DFT results

Formula, Space group, Case, Functional, Remark, Result, expt.
BiAlPAs, "P-4m2, tetragonal", at the lattice parameters of TlAlPAs, r²SCAN, -, average DOS within approximately ±0.2 eV of the Fermi level 0.155 states/eV per atom, -
Cs2ThCl4Br2, "C2/m, monoclinic", -, PBEsol, -, formation energy from the elements -2.1 eV atom⁻¹, -
VAg4, "C2/m, monoclinic", -, PBEsol+SOC, -, calculated energy gap 0.0 eV, -
ordered BeTe0.5S0.5, "P2/m, monoclinic", -, rVV10, -, formation energy from the elements -0.6 eV atom⁻¹, -
CaPdAg, "Imma, orthorhombic", -, optPBE-vdW, -, average DOS within approximately ±0.2 eV of the Fermi level 0.335 states/eV per atom, -
Na5NCl2, R-3m, -, PET-MAD-S 1.6 (machine-learned potential), -, formation energy from the elements -1.0 eV atom⁻¹, -
CuGaI4, "I-4, tetragonal", -, r²SCAN, -, calculated energy gap 2.1 eV, -
GaNbO4, F-43m, +0.75% uniaxial strain along [110], LAK, -, average volume per atom 26 Å3/atom, unstrained GaNbO4 (C2): volume 12.59 Å³/atom (diffraction)
CdAlB4, P6/mmm, -, TM, -, formation energy from the elements 0.1 eV atom⁻¹, -
Ge7SSe5Te, "R3m, rhombohedral", -, r²SCAN, doubtful: it relaxed to a cell whose proportions differ from the given one's by over 8%, m_h* (harmonic average over directions) 0.444 m0, -
NiAg8, "I4/mmm, tetragonal", -, r²SCAN, without LO-TO splitting, highest optical phonon frequency at Γ 166 cm⁻¹, -
Li2AgPSe2S2, Fmm2, -, r²SCAN, -, average high-frequency dielectric constant 5.360; direction-averaged n(0) 2.315, -
MoNi5, Cmmm, at 8 GPa, PBEsol, without LO-TO splitting, highest optical phonon frequency at Γ 294 cm⁻¹, -
Mg2Zn3S2Te3, "Imm2, orthorhombic", -, HSE06, -, calculated energy gap 1.9 eV, -
Cd2HgSeTe2, "C2, monoclinic", -, PBEsol, -, lowest optical phonon frequency at Γ (imaginary shown as negative) 26.78 cm⁻¹; average lattice thermal conductivity at 300 K 0.532 W m⁻¹ K⁻¹; direction-averaged lattice contribution to the thermal conductivity at 300 K with every element isotopically pure 0.533 W m⁻¹ K⁻¹, -
PbBrI, "R-3m, rhombohedral", -, HSE06+D3, -, unit-cell edge length a 4.539 Å; cell length c 40.95 Å; density 5.646 g cm⁻³; ⟨d_NN⟩ 3.146 Å; smallest first-neighbour distance of iodine 3.229 Å; longest I–neighbour distance in the first coordination sphere 3.229 Å, -